DFT results

Within GGA-PBE, the (100) surface of D022 VNi3 (I4/mmm) (3.5 Å film) is found to have a WF of 4.82 eV.

Within HSE, ordered ZnSi0.5Ge0.5N2 (Pc, no. 7) is found to have a theoretical VBM–CBM gap of 4.18 eV.

Within r²SCAN, the (001) surface of Ti2NbN3 (I4/mmm) (19.2 Å film) is found to have a specific surface energy of 1.53 J/m².

ordered Al0.75In0.25P (P-43m, no. 215) was studied in WC, where its cell volume per atom equals 21.6 Å^3/atom.

A sheet of Sn5ZnO6 (Pm) (1 layer) was studied in HSE06@PBE, where its theoretical VBM–CBM gap equals 3.48 eV.

Within PW91, a neutral Ge monovacancy (VGe) (next to 4 Pb) in SnPb2CGe2 (P3m1, no. 156) (simulation box of 24 atoms) is found to have an electronic DOS in a window of about ±0.4 eV centered on the Fermi energy of 0.387 states/eV per atom.

Neutral interstitial N (N_{i}) in Zr4CN3 (C2/m, no. 12) (vs. pure elements, 32 atoms/cell) was studied in GGA-PBEsol, where its formation energy E_f equals 2.00 eV.

Cd substituting for Al in CuAu-ordered AlGaAs2 (P-4m2) (1 in 8) was studied in GGA-PBE (remark: doubtful: the cell isn't fully relaxed), where its substitutional energy equals 1.39 eV.

Within GGA-PBE, AuCuSn2 (11-20) (P-6m2, no. 187) (t_film = 10.8 Å) is found to have a mean NN distance of 2.649 angstrom, a separation of the film's two opposite outermost atomic planes of 8.685 angstrom and a shortest interatomic distance of 2.463 angstrom.

Mg2Cd4Te5S (Cm, no. 8) was studied in r²SCAN, where its average distance between S and its 4 nearest neighbours equals 2.544 angstrom and its average distance between Te and its 4 nearest neighbours equals 2.821 angstrom.

Within GGA-PBE, TaNb5N6 (10-10) (P-62m, no. 189) (t_film = 4.4 Å) is found to have a WF of 3.79 eV.

A neutral Si vacancy (site 8 of 8) in Si2GeN4 (P1) (28-atom cell) was studied in r2SCAN+rVV10, where its net spin magnetisation per cell equals 4 μ_B and its maximum site-projected spin moment equals 0.649 μ_B.

A freestanding sheet of PbSb2Te4 (R-3m, no. 166) (2 ML) was studied in LDA, where its cleavage energy Ecl equals 0.31 J/m².

Within MACE-MPA-0 (machine-learned potential), AuGaGeTe3Se (P1, no. 1) is found to have a shear modulus (VRH average) of 13.75 GPa, an E_Hill of 34.78 GPa, a maximum phonon frequency at Γ (simulation cell) of 221.4 1/cm and a ΔH_mix relative to AuGaGeSe4 (I-4) and AuGaGeTe4 (I-4) of 0.639 meV atom⁻¹.

Within MACE-MPA-0 (machine-learned potential), MgYAg (P-62m, no. 189) is found to have a cell volume per atom of 23.9 Å^3/atom. When MgYAg (P-62m) is measured, the volume is 23.37 Å³/atom (diffraction).

Within LDA, GeSc2Se2Te2 (100) (Imm2, no. 44) (t_film = 8.4 Å) is found to have an IP of 4.78 eV.

Within BLYP, L11 PtCu (10-10) (R-3m, no. 166) (t_film = 4.7 Å) is found to have an electronic DOS in a window of about ±0.2 eV centered on the Fermi energy of 0.821 states/eV per atom.

Within HSE06+D4, the (11-20) surface of Ga2AsSb (P3m1) (4.2 Å film) is found to have a theoretical direct band gap of 2.164 eV. In experiments on bulk GaAs0.5Sb0.5 (alloy, F-43m), the band gap is 0.81 eV.

The (0001) surface of α-quartz SiO2 (P3221) (7.3 Å film) was studied in GGA-PBE, where its IP equals 8.45 eV. Measurements on SiO2 (amorphous) find an ionisation energy of 9.4 eV.

A neutral F monovacancy (VF) in BaZnBO3F (P-6, no. 174) (simulation box of 28 atoms) was studied in HSE06@PBE, where its theoretical largest eigenvalue gap in the neighborhood of the Fermi level equals 2.729 eV, its theoretical HOMO-LUMO gap equals 1.161 eV, its net spin magnetisation per cell equals 1 μ_B and its maximum site-projected spin moment equals 0.102 μ_B. Measurements on undoped BaZnBO3F (P-6) find an optical gap of 5.56 eV (UV cut-off).

A neutral N monovacancy (VN) (site 5 of 6) in ordered W0.375Mo0.625N (Cm, no. 8) (vs. pure elements, 32 atoms/cell) was studied in GGA-PBE, where its formation energy E_f equals 1.57 eV.

Within LDA, TaWN2 (11-20) (P3m1, no. 156) (t_film = 6.0 Å) is found to have an electronic DOS in a window of about ±0.2 eV centered on the Fermi energy of 0.361 states/eV per atom.

A freestanding sheet of ordered W0.5Mo0.5Se2 (Pmmn, no. 59) (2 ML) was studied in rev-vdW-DF2, where its E_vac − E_CBM equals 4.10 eV.

The (100) surface of AlCu (C2/m) (11.3 Å film) was studied in EAM (force field), where its specific surface energy equals 1.37 J/m².

Within GGA-PBEsol, a (110)-oriented surface of thortveitite (scandium disilicate) (t_film = 15.4 Å) is found to have a theoretical VBM–CBM gap of 3.88 eV.

Within GGA-PBEsol, Pd2Ni3 (100) (C2/m, no. 12) (t_film = 3.7 Å) (remark: doubtful: it includes the strain energy of another functional's geometry) is found to have a specific surface energy of 2.25 J/m².

Within GGA-PBEsol, the (100) surface of ZrPtSi2 (Pmn21) (6.1 Å film) is found to have a specific surface energy of 1.44 J/m².

Within GGA-PBEsol, beta-magnesium pyrophosphate (110) (t_film = 15.0 Å) is found to have a mean NN distance of 1.626 angstrom, a separation of the film's two opposite outermost atomic planes of 14.10 angstrom and a shortest interatomic distance of 1.522 angstrom.

Within rev-vdW-DF2, a freestanding sheet of P-gold(I) bromide (2 ML) (remark: doubtful) is found to have a hole effective mass (harmonic mean over directions) of 0.408 mₑ.

zinc metastannate (C2/m, no. 12) was studied in rigid-ion Morse (force field), where its cell volume per atom equals 12.1 Å^3/atom.

Within GGA-PBE, CoNiGe2 (010) (Pmc21, no. 26) (t_film = 5.9 Å) is found to have a specific surface energy of 1.80 J/m².

Within PBE+D3(BJ), Hf2ZrS3Se3 (Cm, no. 8) is found to have a mean interlayer d-spacing of 5.939 angstrom.